With DFT (PBEsol), we obtain for cubic antiperovskite Ca3AuN a shear modulus G of 34 GPa and a tensile modulus of 86 GPa.
Calculations on the (021) facet of HfTiN [Cmmm] with r2SCAN meta-GGA yield a surface energy σ of 2.28 J m⁻².
With r2SCAN meta-GGA, we obtain for ZrCr2 [I41/amd] a mean atomic volume of 16.8 Å³/atom. In the lab, ZrCr2 (Fd-3m) shows a volume of 15.65 Å³/atom (diffraction).
With Boltzmann equation in r2SCAN, we obtain for Y4C3 [I-43d] a relative coherence contribution to the lattice thermal conductivity at 300 K (BTE, r2SCAN) of 15.62 %, a κL anisotropy (max/min) at 300 K from the r²SCAN phonon BTE of 1.00, a r2SCAN BTE phonon thermal conductivity κph in the direction of poorest heat conduction at 300 K of 3.88 W m⁻¹ K⁻¹, an average phonon linewidth-to-frequency ratio at 300 K from the Boltzmann transport equation with r2SCAN of 2.18 % and a κl,avg (300 K, phonon BTE, r2SCAN) of 3.88 W m⁻¹ K⁻¹.
With r2SCAN, for the best-conducting or the mean polarisation, we obtain for NaSrCa2Nb4O12 [Pm] a lowest plasmon resonance energy (max-conductivity or avg. polarization) of 2.00 eV.
With r2SCAN+rVV10, we obtain for the (100) facet of PdSiS3 [C2/m] a surface energy σ of 0.16 J m⁻².
Calculations on V3W [Fm-3m] with r2SCAN meta-GGA yield a maximum local magnetic moment of 0.96 Bohr magnetons, a μ0M of 0.00 T, a magnitude of the spin polarisation P at the Fermi energy of 0.00 % and an energetic preference for ferromagnetism over the lowest-lying alternative ordering of -15 meV per magnetic atom.
With HSE06 hybrid DFT, we obtain for RaZrSe3 [P63cm] a calculated min. direct gap of 0.46 eV.
Calculations on KNaMgBr4 [Pnma] (temperature: 300) with Boltzmann equation in PET-MAD, on a structure that the potential relaxed and DFT didn't yield a mean ratio of phonon linewidth to phonon frequency at 300 K from the Boltzmann equation with MLIP force constants of 8.25 %.
With r2SCAN meta-GGA, we obtain for La3Ga2AlCr2O12 [I41/acd] (temperature: 300) (remark: without scattering by spins) a κL along the highest-κ direction at 300 K (r2SCAN, BTE) of 9.33 W m⁻¹ K⁻¹, a directionally averaged lattice thermal conductivity κl at 300 K for a monoisotopic composition (Peierls–Boltzmann equation, r2SCAN) of 8.77 W m⁻¹ K⁻¹, a lattice thermal conductivity along the a axis at 300 K from the Boltzmann transport equation with r2SCAN of 8.47 W m⁻¹ K⁻¹, a r2SCAN lattice thermal conductivity κL in the b direction at 300 K from the phonon Boltzmann equation of 8.47 W m⁻¹ K⁻¹ and a r2SCAN BTE lattice thermal conductivity along c at 300 K of 9.33 W m⁻¹ K⁻¹.
With r2SCAN meta-GGA, we obtain for PbLa4SnS8 [I-4] a crystallographic density Dx of 5.56 g/cm3, a decomposition energy ΔEd (compound minus competing phases) of 37 meV/atom and a cohesive energy per atom of 5.17 eV per atom.
With r2SCAN meta-GGA, we obtain for KNa3Ta2W2O12 [R-3m] a K0 of 165 GPa.
Calculations on MgZr2H6 [R-3m] with DFT (PBEsol) yield a net spin moment of 0.00 μ_B/atom.
Calculations on Mn2Fe3Ni3 [Pmm2] with G₀W₀@PBEsol yield an electron lifetime at 2 eV (G0W0 on PBEsol) of 2.9 fs, a PBEsol+G₀W₀ inelastic mean free path (IMFP) of 2 eV electrons of 0.7 nm, a PBEsol+G₀W₀ inelastic mean free path (IMFP) of 5 eV electrons of 0.9 nm, a quasihole lifetime at 2 eV from one-shot GW on top of PBEsol of 2.8 fs, a hole IMFP at 2 eV from PBEsol-based G0W0 of 0.4 nm and a majority/minority spin ratio of the hot-electron mean free path at 2 eV from one-shot GW on top of PBEsol of 30.1.
With r2SCAN meta-GGA, we obtain for the (01-15) facet of HfTi2Nb4 [R-3m] a surface energy σ of 2.06 J m⁻².
With Meep, on r2SCAN with the gap of HSE06, we obtain for NaTi2SbO6 [R3] an ER of the wire-grid polarizer (WGP) at 193 nm of 32.0 dB and a TM transmittance of the wire-grid polarizer at 193 nm of 26 %.
With r2SCAN meta-GGA, we obtain for CaGd2ThAs4 [I4/mmm] a mean atomic volume of 26.5 Å³/atom.
Calculations on Pb3MoO6 [Pnma] with r2SCAN with the gap of HSE06, with independent particles yield a thin-film extinction coefficient (k) at λ = 193 nm of 1.27 and an index of refraction of the film at 193 nm of 2.24.
Calculations on Tl2AgICl2 [Cmmm] with Meep, on r2SCAN with the gap of HSE06 yield an ER of the wire-grid polarizer (WGP) at 193 nm of 23.6 dB and a TM transmittance of the wire-grid polarizer at 193 nm of 28 %.
Calculations on calcium titanate (CaTiO3) [R-3c] with r2SCANh yield a ΔEf of -3.46 eV per atom. In experiments on CaTiO3 (β), the formation enthalpy is -1660.6 kJ/mol, or -3.4423 eV/atom (298 K).
Calculations on Ba4NiO5 [Immm] with r2SCAN+U yield a calculated min. direct gap of 1.29 eV.
Calculations on SrCa3Sb4S8F4 [P1] with r2SCAN meta-GGA yield a net spin moment of 0.00 μ_B/atom.
Calculations on the (140) facet of Rb6Cr7Te10 [Amm2] with r2SCAN meta-GGA yield a surface energy σ of 0.18 J m⁻².
Calculations on Cu2O [Cmce] with r2SCAN+U yield a shear modulus G of 8 GPa and a tensile modulus of 24 GPa. Experimentally, Cu2O (Cu2O type, Pn-3m) has a shear modulus of 10.3 GPa (293 K, Hill average from single-crystal elastic constants, ultrasonic pulse). Experimentally, Cu2O (cuprite, Pn-3m) has a Young's modulus of 30.12 GPa.
With r2SCAN meta-GGA, we obtain for the (001) facet of ScHfN2 [P4/nmm] a WF of 1.75 eV.
Calculations on rubidium lead fluoride (RbPbF3) [R3c] with HSE06 hybrid DFT yield a calculated min. direct gap of 5.69 eV.
Calculations on La4O2NTe2F [C222] with r2SCAN meta-GGA yield a net spin moment of 0.00 μ_B/atom.
With HSE06 hybrid DFT, we obtain for MgAlNOF6 [Ima2] a calculated min. direct gap of 3.48 eV.
With r2SCAN meta-GGA, we obtain for Zr4N3 [I4/mmm] a ΔEf of -1.68 eV per atom.
Calculations on Hf2Se3S3 [Pm] with HSE06+D3 yield a net spin moment of 0.00 μ_B/atom.
Calculations on Pd2Te [Pnma] with Eliashberg theory (on r2SCAN's linear response, with PBEsol's spin-orbit correction) yield a Sommerfeld coefficient γ (r2SCAN, SOC-corrected where applicable) of 5.17 mJ/(mol K²), an anisotropic Migdal–Eliashberg critical temperature Tc (r²SCAN, SOC-corrected where applicable) of 0.8 K, an EPC constant λ (r2SCAN, SOC-corrected where applicable) of 0.54, an isotropic Eliashberg Tc (r2SCAN, SOC-corrected where applicable) of 0.7 K, a London magnetic penetration depth of the defect-free crystal (r2SCAN plus any SOC correction) of 67 nm and an intrinsic coherence length ξ0 (r²SCAN, SOC-corrected where applicable) of 539 nm.
With r2SCAN meta-GGA, we obtain for Zr5Al3C7 [P3m1] a K0 of 209 GPa.